## BaPb2Nb2O8 (space group R3m)
HSE06 results
atomic volume: 17.3 Å3/atom

## Ni3Fe (space group Pmmn)
PBEsol results
atomic volume: 10.6 Å3/atom
measured: Ni3Fe (Pm-3m): volume = 11.14 Å³/atom (diffraction)

## Cs2NiCl5 (space group P4/mmm)
HSE06 results
atomic volume: 33.5 Å3/atom

## NbAs2 (space group Pa-3)
PBEsol results
atomic volume: 20.8 Å3/atom
measured: NbAs2 (C2/m): volume = 18.01 Å³/atom (295 K, diffraction)